Simulation summary

V2Ti (space group Fd-3m)
functional: PBEsol
DOS within ~0.2 eV of E_F: 2.589 states/eV per atom
single-crystal elastic constant C11: 155.9 GPa
single-crystal elastic constant C12: 160.4 GPa
single-crystal elastic constant C44: -4.08 GPa

GaInZrTi (space group P4mm)
functional: OFR2
DOS within ~0.2 eV of E_F: 0.690 states/eV per atom
average Fermi velocity: 3.618 10⁵ m/s

Al2Cu3Ta (space group P4/mmm)
functional: revTPSS
DOS within ~0.2 eV of E_F: 0.303 states/eV per atom

Ti2Sn (space group I4/mmm), on the lattice of Hf2Sn
functional: HSE06
DOS within ~0.2 eV of E_F: 1.015 states/eV per atom
average Fermi velocity: 1.941 10⁵ m/s

CoFeCaP2 (space group I-4m2)
functional: optB88-vdW+U
remark: doubtful: it relaxed to a cell whose proportions differ from the given one's by over 8%
DOS within ~0.2 eV of E_F: 0.478 states/eV per atom

AlB3P2Bi2 (space group Cmm2)
functional: WC
DOS within ~0.2 eV of E_F: 0.316 states/eV per atom

Zn2ZrHf (space group Fm-3m)
functional: LDA
DOS within ~0.2 eV of E_F: 0.273 states/eV per atom
average Fermi velocity: 3.893 10⁵ m/s

ZnAg3V2 (space group P4/mmm)
functional: PBEsol+SOC
remark: not the ground state; doubtful
DOS within ~0.2 eV of E_F: 1.131 states/eV per atom

OsSi2 (space group Fm-3m)
functional: OFR2
DOS within ~0.2 eV of E_F: 0.654 states/eV per atom
average Fermi velocity: 6.411 10⁵ m/s

MnCo2Ga3 (space group P4/mmm), -1.2% biaxial strain in the (110) plane
functional: r2SCAN+rVV10
DOS within ~0.2 eV of E_F: 0.380 states/eV per atom
spin polarization near E_F: -19.41 %
maximum local spin moment: 3.181 Bohr magnetons
total energy per atom referenced to zero strain: 3.101 meV/atom
average in-plane stress (σ_xx + σ_yy)/2 (tensile > 0): -3.466 GPa

Gd2B (space group R-3m)
functional: PBEsol
DOS within ~0.2 eV of E_F: 1.564 states/eV per atom
average Fermi velocity: 1.638 10⁵ m/s
spin polarization near E_F: -3.75 %
maximum local spin moment: 7.004 Bohr magnetons

D03 Fe3Ge, +1.2% uniaxial strain along [111]
functional: BEEF-vdW
DOS within ~0.2 eV of E_F: 0.860 states/eV per atom
average Fermi velocity: 3.236 10⁵ m/s
spin polarization near E_F: -28.05 %
maximum local spin moment: 2.534 Bohr magnetons
total energy per atom referenced to zero strain: 1.480 meV/atom
uniaxial normal stress (compression negative): 3.357 GPa
lab value: unstrained Fe3Ge (Pm-3m): ordered moment = 2.2 μB (for Fe, by magnetisation measurements)

Zr4C2AsSe (space group P-6m2)
functional: HSE06
DOS within ~0.2 eV of E_F: 0.313 states/eV per atom

Ir2CaC2 (space group Fddd)
functional: optB88-vdW
DOS within ~0.2 eV of E_F: 0.455 states/eV per atom

Ag4TeSe5 (space group I4/m)
functional: optB88-vdW
DOS within ~0.2 eV of E_F: 0.460 states/eV per atom

Nb3Ta2Ge (space group R-3m)
functional: PBEsol
DOS within ~0.2 eV of E_F: 0.846 states/eV per atom
Hill-averaged shear modulus G_H: 60.69 GPa
VRH Young's modulus: 164.3 GPa
single-crystal elastic constant C11: 248.5 GPa
single-crystal elastic constant C12: 153.0 GPa
single-crystal elastic constant C13: 138.4 GPa

VCo3Al2 (space group P4/mmm), -1.2% uniaxial strain along [001]
functional: r2SCAN
DOS within ~0.2 eV of E_F: 0.536 states/eV per atom
spin polarization near E_F: 78.16 %
maximum local spin moment: 1.011 Bohr magnetons
total energy per atom referenced to zero strain: 0.565 meV/atom
uniaxial normal stress (compression negative): -1.809 GPa

AgCu (space group Pmmn)
functional: r2SCAN+D3(BJ)
DOS within ~0.2 eV of E_F: 0.303 states/eV per atom
average Fermi velocity: 10.82 10⁵ m/s

Cu4PtTi (space group F-43m), +4.5% shear strain between [110] and [001]
functional: PBEsol
DOS within ~0.2 eV of E_F: 0.390 states/eV per atom
total energy per atom referenced to zero strain: 5.697 meV/atom
shear stress σ_s: 3.410 GPa

InAuNi (space group F-43m)
functional: TM
DOS within ~0.2 eV of E_F: 0.542 states/eV per atom
average Fermi velocity: 7.535 10⁵ m/s

AlGa4N4As (space group I-4m2)
functional: r2SCAN
DOS within ~0.2 eV of E_F: 0.071 states/eV per atom

FeAlSr6O2 (space group Fm-3m)
functional: LDA
DOS within ~0.2 eV of E_F: 1.247 states/eV per atom
spin polarization near E_F: -53.76 %
maximum local spin moment: 2.786 Bohr magnetons

AlZnTi (space group P-6m2)
functional: LDA
DOS within ~0.2 eV of E_F: 0.444 states/eV per atom
average Fermi velocity: 3.544 10⁵ m/s

Zn2LaBaSi2 (space group P-3m1)
functional: vdW-DF
DOS within ~0.2 eV of E_F: 0.576 states/eV per atom

Nb2TiWC4 (space group Pmm2), on the lattice of WTiMo2C4
functional: HSE06
DOS within ~0.2 eV of E_F: 0.335 states/eV per atom

Ti2CN (space group Pmma)
functional: HSEsol
DOS within ~0.2 eV of E_F: 0.374 states/eV per atom

Hf2CrN (space group P63/mmc)
functional: OFR2
remark: not the ground state
DOS within ~0.2 eV of E_F: 0.575 states/eV per atom
spin polarization near E_F: 13.88 %
maximum local spin moment: 2.575 Bohr magnetons

Rh3In (space group Pm-3m), on the lattice of Pt3In
functional: r2SCAN+SOC
DOS within ~0.2 eV of E_F: 1.143 states/eV per atom
average Fermi velocity: 2.816 10⁵ m/s

ZnRb3F6 (space group P-1), on the lattice of K3ZnF6
functional: PBEsol
DOS within ~0.2 eV of E_F: 0.771 states/eV per atom

tetrataenite (FeNi), +1.5% biaxial strain in the (110) plane
functional: LDA+SOC
DOS within ~0.2 eV of E_F: 0.734 states/eV per atom
maximum local spin moment: 2.507 Bohr magnetons
largest orbital moment magnitude on any atom: 0.057 Bohr magnetons
lab value: unstrained FeNi (alloy, Fm-3m): ordered moment = 2.6 μB (for Fe, neutron diffuse scattering)

Sn2Au2MgSr (space group P-3m1)
functional: LDA (VWN)
DOS within ~0.2 eV of E_F: 0.353 states/eV per atom

Mo4NbW (space group P-3m1)
functional: r2SCAN
remark: doubtful
DOS within ~0.2 eV of E_F: 0.493 states/eV per atom